Simulation summary

formula & symmetry & system & experiment & method & remark & result \\
\hline
triclinic In2Ga4ScAlSe12 & P1 & -0.75% isotropic strain within the (010) plane & - & GLLB-SC & - & computed band gap 1.34 eV \\
tetragonal Pd3Bi2AlI2 & I-4m2 & at p = 4.5 GPa & - & rev-vdW-DF2 & - & N(E) within ~0.2 eV of EF 0.330 states/eV per atom \\
alpha-MgSO4 & - & - & - & PBEsol & - & effective mass of electrons 0.50 m_0 \\
BiPO4 & Cmmm & - & BiPO4 (P21/m): volume 13.44 Å³/atom (diffraction) & PBE & - & volume 11.9 Å^3/atom \\
orthorhombic TiTaO4 & Cmmm & at p = 7.5 GPa & - & LDA+U & - & N(E) within ~0.2 eV of EF 0.454 states/eV per atom; spin polarization near EF 48.78 %; largest on-site spin moment 0.370 μ_B \\
cubic WCo2Al & Fm-3m & collinear AFM, moments changing sign from one (110) plane to the next & - & PBEsol & - & volume 12.4 Å^3/atom \\
rhombohedral PbSnS2 & R-3m & - & PbSnS2 (Pnma): optical gap 1.05 eV & HSE06 & doubtful: the step to a band edge, which was taken from another method's bands, may not hold here & computed band gap 0.00 eV \\
InGaTe2 & - & atomically thin sheet & - & revTPSS & doubtful & E_vac − E_CBM 3.88 eV \\
MoVS4 & P-3m1 & - & - & LDA & - & net spin moment 0.07 μB/atom \\
trigonal MoPt2Ni2Si4 & P3m1 & in the CoPt2Ni2Si4 lattice & - & PBE & - & nearest-neighbor distance averaged over all atoms 2.350 Å; average distance from the Mo site to its 8 nearest neighbors 2.522 Å \\
Co3Ni3Cd2N2 & P4mm & - & - & BLYP & - & N(E) within ~0.2 eV of EF 0.643 states/eV per atom; spin polarization near EF -27.44 %; largest on-site spin moment 1.072 μ_B \\
In3GaTe4 & I422 & +0.75% biaxial strain in the (001) plane & - & vdW-DF & - & computed smallest valence-to-conduction band gap at the same k-point 0.700 eV \\
hexagonal BaCl2 & P-62m & ε_[11-20] = -1%, uniaxial & - & LDA & - & effective mass of electrons 0.56 m_0 \\
Ba2Ag2CSe & P-6m2 & - & - & TPSS & doubtful & N(E) within ~0.2 eV of EF 0.090 states/eV per atom \\
monoclinic In3GaAl2N6 & Cm & - & - & MACE-MPA-0 (machine-learned potential) & - & GH 68.42 GPa; polycrystalline Young's modulus (Hill) 175.5 GPa; Poisson's ratio from the Hill-averaged bulk and shear moduli 0.283; Vickers hardness HV from an empirical formula 10.33 GPa; longitudinal wave speed cL in a polycrystal 6.278 km/s; vt (polycrystal) 3.455 km/s \\
orthorhombic LiInOTe & Pmm2 & - & - & PBE & without LO-TO splitting & ω_max(Γ) 398 cm^-1 \\